First-principles data

zinc-blende AlP by DFT (PBEsol) → calculated E_gap 1.45 eV; vs lab value: band gap = 2.45 eV (300 K)
fcc Mg by DFT (PBE) → N(E) within ~0.2 eV of E_F 0.469 states/eV per atom, mean Fermi velocity ⟨v_F⟩ 11.45 10⁵ m/s, VRH shear modulus G 15.32 GPa, modulus of elasticity (Hill average) 40.24 GPa, stiffness matrix element C11 46.19 GPa, stiffness matrix element C12 30.71 GPa; vs lab value: Mg (A3, P63/mmc): shear modulus = 17.3 GPa (298 K); Mg (P63/mmc): Young's modulus = 44 GPa (tensile)
Sn3HfTi2O9 [P4mm] by DFT (PBE) (remark: without LO-TO splitting) → highest phonon wavenumber at q = 0 (without LO–TO splitting) 878 cm^-1
ZrNbN2 [I41/amd] by WC → formation enthalpy -1.56 eV/atom
SnGe2Te3 [P3m1] by DFT-LDA → calculated smallest direct gap 0.463 eV
hexagonal close-packed Zr by MS2 → cell volume per atom 23.2 Å³/atom; vs lab value: volume = 23.28 Å³/atom (diffraction)
PbCd3Te4 [R3m] by DFT (PBEsol) → effective mass of electrons 0.16 m0
PtNiGe [I-4m2] by r2SCAN meta-GGA → N(E) within ~0.2 eV of E_F 0.313 states/eV per atom, mean Fermi velocity ⟨v_F⟩ 8.556 10⁵ m/s
Sc3InAlN5 [I4mm] by DFT (PBE) → calculated E_gap 0.33 eV
ordered Cd0.5Zn0.5Cl2, sheet by DFT-LDA → calculated E_gap 3.78 eV
ordered Hf0.5Ti0.5O2 [P21], +3% uniaxial strain along [001], other dimensions held by r2SCAN meta-GGA (remark: doubtful) → strain energy 8.252 meV per atom
ordered ZnS0.5Se0.5 [P3m1], -1.2% biaxial strain in the (0001) plane by DFT (PBEsol) → lattice parameter along the a axis 3.839 angstrom, c-axis lattice parameter 19.23 angstrom, crystallographic density D_x 4.906 g/cm³, mean nearest-neighbour distance 2.347 angstrom, distance from zinc to the closest atom in its first coordination shell 2.311 angstrom, longest Zn–neighbour distance in the first coordination sphere 2.443 angstrom
Ga2CS [P3m1], +2% biaxial strain in the (0001) plane by PET-OMAD-S (machine-learned potential) → cell volume per atom 16.3 Å³/atom
RuNiCu2 [P4/mmm] by DFT (PBEsol) → lattice parameter along the a axis 3.549 angstrom, c-axis lattice parameter 3.745 angstrom, crystallographic density D_x 10.10 g/cm³, mean nearest-neighbour distance 2.510 angstrom
GeTe, sheet by HSE06 hybrid DFT → calculated E_gap 1.16 eV
Ta [Im-3m] by PW91 → bulk elastic modulus 197 GPa; vs lab value: bulk modulus = 191 GPa (bcc)